DFT results

At the r²SCAN level, La₃Al₂ (P4₂/mnm) shows a calculated bandgap of 0.00 eV.

According to GGA-PBEsol, Sc₂CoCuSn₂ (Pmc2₁) has a calculated bandgap of 0.00 eV.

According to DD-RSH-CAM with spin-orbit coupling, Ga₂Si₄O₁₁ (P1) has a calculated bandgap of 8.50 eV.

At the HSE level, Cu₂Ga₂TeSe₃ (C2) shows a calculated bandgap of 1.35 eV.

According to HSE, ErBi₂O₄I (P4/mmm) (remark: 4f levels left out) has a calculated bandgap of 2.33 eV.

At the G0W0 with spin-orbit coupling level, CuPt-ordered GaAlAs₂ shows a calculated bandgap of 1.79 eV.

Measurements on ZnGeN2 (Pna21) find a band gap of 3.3 eV (approximate value). According to HSE, orthorhombic ZnGeN₂ (Pna2₁) has a calculated bandgap of 3.30 eV.

According to r2SCAN+rVV10, Ag₂HgGeTeSe₃ (P1) has a calculated bandgap of 0.60 eV.

At the HSE level, La₂Bi₂Ti₃O₁₂ (I4/mmm) shows a calculated bandgap of 3.71 eV.

At the TASK level, Ba2YF7 (C2/c) shows a calculated bandgap of 9.55 eV.

According to HSE, alpha-HIO₃ has a calculated bandgap of 4.53 eV.

When Cu2SiS3 (Cc) is measured, the band gap is 2.56 eV (powder). According to HSE, monoclinic Cu₂SiS₃ has a calculated bandgap of 2.48 eV.

According to HSE, Ba₅Bi₂O₂ (Ima2) has a calculated bandgap of 1.48 eV.

At the HSE level, K2PbBe2F8 (R-3m) shows a calculated bandgap of 7.12 eV.

When Bi2S3 (Pnma) is measured, the band gap is 1.3 eV (orthorhombic). According to DD-r2SCANH with spin-orbit coupling, Bi₂S₃ (Pnma) has a calculated bandgap of 1.39 eV.

According to HSE, BaGe₃O₄ (P-62c) has a calculated bandgap of 3.09 eV.